Crystal; Space group; Method; Cell volume per atom [Å3/atom]; observed
orthorhombic La₃BS₆; Cmc2₁; r²SCAN; 24.8; -
hexagonal bismuth tantalum selenide Bi₂Ta₃Se₆; P6₃/mcm; r2SCAN+rVV10; 25.1; -
monoclinic calcium magnesium platinum oxide Ca₂MgPtO₆; C2/m; r²SCAN; 11.6; -
orthorhombic V₁₁Co intermetallic; Immm; r²SCAN; 12.9; -
tetragonal strontium zinc aluminum silicide Sr₂Zn₃Al₄Si; P4̄m2; r²SCAN; 20.4; -
triclinic potassium mercury rhodium chloride KHg₂RhCl₈; P1̄; r2SCAN+rVV10; 25.3; -
tetragonal YSc₄Pt₅ intermetallic; P4/mmm; r²SCAN; 18.4; -
monoclinic Sc₅Ag intermetallic; Cm; r²SCAN; 23.4; -
CsBa2YBr8; P2/m; r2SCAN+rVV10; 37.6; -
Ag2Br2Cl; C2/m; r2SCAN+rVV10; 25.0; -
hexagonal HfRhAl intermetallic; P6̄2m; r²SCAN; 16.8; -
tetragonal Pt₅Cu₄Ga intermetallic; P4/mmm; r²SCAN; 13.7; -
tetragonal Sr₂MgZn₄Sn₃ intermetallic; P4̄m2; r²SCAN; 23.7; -
monoclinic PtSiBi; C2/m; r²SCAN; 21.4; -
monoclinic thallium gallium telluride Tl₂Ga₂Te₃; C2/m; r2SCAN+rVV10; 32.5; -
monoclinic barium gallium iodide BaGa₂I₄; C2/m; r2SCAN+rVV10; 42.5; -
LaGaSe2; C2; r2SCAN+rVV10; 24.6; -
Zn2PaI8; C2/m; r2SCAN+rVV10; 48.3; -
tetragonal ScNbNi₄Al₂ intermetallic; P4/mmm; r²SCAN; 13.4; -
orthorhombic Mn₃Ru₄Al intermetallic; Pmmm; r²SCAN; 13.3; -
LuSb2O4I; P4/mmm; r²SCAN; 17.1; -
NaMn2Cr3S8; R3m; r²SCAN; 19.0; -
orthorhombic lutetium silver selenide LuAgSe₂; P2₁2₁2₁; r²SCAN; 23.9; -
cubic La₄NiAl₁₂ intermetallic; Im3̄m; r²SCAN; 20.6; -
monoclinic rubidium lithium manganese bromide RbLiMn₂Br₆; C2/c; r2SCAN+U+rVV10; 32.7; -
cubic rubidium manganese indium bromide Rb₂MnInBr₆; Fm3̄m; r2SCAN+U+rVV10; 32.8; -
tetragonal Cs₂EuBr₂Cl₂; I4/mmm; r2SCAN+rVV10; 39.5; -
Tl5Nb2Cl12; C2/m; r2SCAN+rVV10; 28.4; -
orthorhombic holmium copper germanide Ho₃Cu₄Ge₄; Immm; r²SCAN; 17.2; volume = 17.33 Å³/atom (diffraction)
monoclinic sodium praseodymium holmium selenide Na₃Pr₂HoSe₆; C2/m; r2SCAN+rVV10; 26.5; -
monoclinic barium aluminum germanide Ba₅Al₂Ge₇; C2/m; r²SCAN; 29.1; -
LaAgSi; P63/mmc; r²SCAN; 23.7; -